Task: estimate the r2SCAN result for CuAgB$_{2}$S$_{2}$Se$_{2}$ (space group No. 5) (biaxially strained by -0.8% in the (010) plane).
Answer: longest distance from B to its first shell of neighbours 2.106 Å and strain normal to the (010) plane 1.030 %

Q: What does r2SCAN+SOC give for face-centered cubic gold?
A: The volume is 17.4 Å³ per atom.
As measured, it has a volume of 16.88 Å³/atom (293 K, diffraction).